Crystal & Space group & System & experiment & Method & Remark & Result \\
\hline
TaIr & Pm-3m & - & - & GGA-PBEsol & without LO-TO splitting & highest zone-center phonon frequency 73 cm-1 \\
Mo$_{2}$CoB$_{2}$ & Immm, #71 & - & - & DFT-LDA & doubtful: it includes the strain energy of another functional's geometry & formation energy -0.6 eV/atom \\
MnPtP & P4/nmm & - & - & MACE-MPA-0 (machine-learned potential) & without LO-TO splitting & highest zone-center phonon frequency 354 cm-1 \\
Ti$_{2}$V$_{3}$Mo & R$\bar{3}$m, #166 & - & - & optB88-vdW & - & volume 15 Å³/atom \\
Cu2VTe3 & P21/m & - & - & rev-vdW-DF2 & - & volume 23 Å³/atom \\
Bi$_{2}$TaNbO$_{8}$ & P2/c, #13 & in the Bi$_{2}$TaVO$_{8}$ lattice & - & HSE & - & computed smallest direct gap 4.482 eV \\
germanium(IV) sulfide & P4$_{2}$/nmc, #137 & at 1 GPa & GeS2 (P42/nmc) at ambient pressure: a = 3.469, c = 10.975 Å (powder, Rietveld refinement); GeS2 (orthorhombic, Fdd2) at ambient pressure: density = 3.01 g/cm³ & HSE06+D3 & - & lattice constant a 3.457 Å; lattice constant c 11.01 Å; density 3.450 g/cm³; mean distance to the nearest neighbour 2.223 Å; shortest distance from S to its first shell of neighbours 2.223 Å; longest distance from S to its first shell of neighbours 2.223 Å \\
Ca$_{3}$NiMnO$_{6}$ & R$\bar{3}$c, #167 & - & ordered moment = 2.2 μB (for Mn, neutron powder diffraction) & mTASK & not the ground state & largest spin moment on one atom 3.064 μB \\
SrSb$_{4}$ & P2$_{1}$/c, #14 & - & - & r²SCAN & - & mean electron effective mass 0.51 m_e \\
ScHf$_{2}$Fe$_{9}$ & R$\bar{3}$m, #166 & -4.5% strain along the [0001] axis, no transverse cell relaxation & - & r²SCAN & - & net magnetic moment 1.4 μB/atom \\
VAg$_{3}$ & Pm$\bar{3}$m, #221 & - & - & r2SCAN+rVV10 & - & volume 17 Å³/atom \\
PtTe & P6$_{3}$/mmc, #194 & - & volume = 19.93 Å³/atom (diffraction) & MACE-MPA-0 (machine-learned potential) & - & volume 23 Å³/atom \\
In$_{3}$BAl$_{2}$Sb$_{6}$ & Pmm2, #25 & - & - & GGA-PBEsol & - & formation energy 0.1 eV/atom \\
Hg$_{4}$ZnSe$_{4}$Te & Imm2, #44 & under biaxial strain of +2% in the (001) plane & - & r²SCAN & - & volume 30 Å³/atom \\
Ta$_{3}$SnO$_{8}$ & P2, #3 & - & - & rMS-RPBEl & - & reflectance at 589 nm 17.43 %; refractive index at 589 nm 2.407; extinction coefficient at 589 nm 0.231; refractive index at 193 nm 1.972; extinction coefficient at 193 nm 1.630 \\
K$_{2}$LiScBr$_{6}$ & I4/m, #87 & under biaxial strain of -0.75% in the (001) plane & - & r²SCAN & - & energy relative to the unstrained cell 0.375 meV/atom; mean in-plane stress, positive in tension -0.261 GPa \\
Ge$_{3}$Cl$_{8}$ & F$\bar{4}$3c, #219 & at 6 GPa & - & rVV10 & - & volume 23 Å³/atom \\
Ni$_{3}$In$_{2}$Se$_{2}$ shandite & - & +1% strain along the [1$\bar{1}$00] axis, no transverse cell relaxation & - & GGA-PBEsol & - & density of states within about 0.2 eV of the Fermi level 0.543 states/eV per atom; energy relative to the unstrained cell 0.618 meV/atom; uniaxial stress, positive in tension 1.284 GPa \\
ScPb$_{2}$TaO$_{6}$ & P4/mmm, #123 & - & - & PET-OMat-S (machine-learned potential) & - & volume 14 Å³/atom \\
fluorine & R$\bar{3}$m, #166 & at 2 GPa & - & vdW-DF2 & doubtful & hole mass (harmonic mean over directions) 2.851 m_e \\
Na4HF3 & Pm-3m & - & - & TPSS & - & computed band gap 5.8 eV \\
ScIn$_{2}$Al$_{2}$N$_{5}$ & R3m, #160 & - & - & DFT-LDA & doubtful: it includes the strain energy of another functional's geometry & formation energy -1.2 eV/atom \\
C$_{10}$H$_{6}$I$_{6}$N$_{2}$O$_{2}$ & P$\bar{1}$, #2 & - & - & rVV10 & - & transverse speed of sound in a polycrystal 1.249 km/s; elastic Debye temperature 158.6 K \\
Cd2Pb2SeTe3 & Amm2 & - & - & r2SCANh & - & onset of strong absorption (10 per μm) 2.328 eV; reflectance at 589 nm 29.57 %; refractive index at 589 nm 3.378; extinction coefficient at 589 nm 0.137; refractive index at 193 nm 1.206; extinction coefficient at 193 nm 1.914 \\
selenium(IV) oxide & Pmc2$_{1}$, #26 & - & - & DSH & - & computed band gap 6.5 eV \\
MoCu$_{3}$S$_{4}$ & Ima2, #46 & - & - & SevenNet-0 (machine-learned potential) & doubtful: it relaxed to a cell whose proportions differ from the given one's by over 8% & volume 19 Å³/atom \\
Ga$_{2}$Al$_{4}$P$_{3}$Sb$_{3}$ & P$\bar{4}$m2, #115 & under biaxial strain of -1.2% in the (001) plane & - & PBEsol+D3 & doubtful & mean electron effective mass 0.27 m_e \\
V$_{4}$MnMo$_{3}$ & Im$\bar{3}$m, #229 & - & - & PET-OMat-S (machine-learned potential) & - & volume 14 Å³/atom \\
Zn2PN3 & Cmc21 & -1% biaxial strain in the (001) plane & - & r²SCAN & - & volume 10 Å³/atom \\
InAl$_{3}$As$_{2}$P$_{2}$ & P3m1, #156 & - & - & GGA-PBEsol & - & formation energy -0.4 eV/atom \\
erbium orthophosphate & I4$_{1}$/amd, #141 & - & - & r2SCAN+SOC & - & net magnetic moment 0.5 μB/atom \\
CaNi2Pd2In6 & Amm2 & - & - & r²SCAN & - & density of states within about 0.4 eV of the Fermi level 0.400 states/eV per atom \\